First-principles data

Task: estimate the r2SCAN meta-GGA result for Al2PAs (R3m, rhombohedral).
Answer: hole conductivity effective mass (directional harmonic mean) 0.332 m_0

Q: What does GGA-PBEsol give for chalcopyrite lithium thioindate?
A: The calculated min. direct gap is 2.229 eV.
Experiment gives LiInS2 (orthorhombic wurtzite-type (beta-NaFeO2 type), Pna21) a band gap of 3.72 eV (single crystal, 80 K, optical absorption edge).

Task: estimate the GGA-PBE result for Pt2As (P4/nmm).
Answer: near-Fermi-level density of states (DOS, window half-width ≈ 0.2 eV) 0.516 states/eV per atom

Task: estimate the GGA-PBE result for Sc3Fe2Si3 (Cmcm).
Answer: net spin moment 0.00 μ_B/atom

Q: What does GGA-PBEsol give for AlZr2N MAX phase ((0001)-plane biaxial strain: +2.4%)?
A: The strain perpendicular to the (0001) plane is -1.670 %.

Task: estimate the DFT-LDA result for In4SbN3 (P-43m, cubic).
Answer: isotropic Poisson ratio (VRH) 0.382, HV (empirical estimate) 3.955 GPa, longitudinal acoustic velocity (polycrystalline average) 4.458 km s⁻¹, vt (polycrystal) 1.952 km s⁻¹ and θD from the mean sound velocity 246.7 K

Q: What does GGA-PBEsol give for Co2GdKO6 (P4/mmm, tetragonal)?
A: The net spin moment is 1.11 μ_B/atom.

Q: What does GGA-PBE give for Al2GaSb3 (I-4m2, tetragonal)?
A: The atomic volume is 30.1 Å3/atom.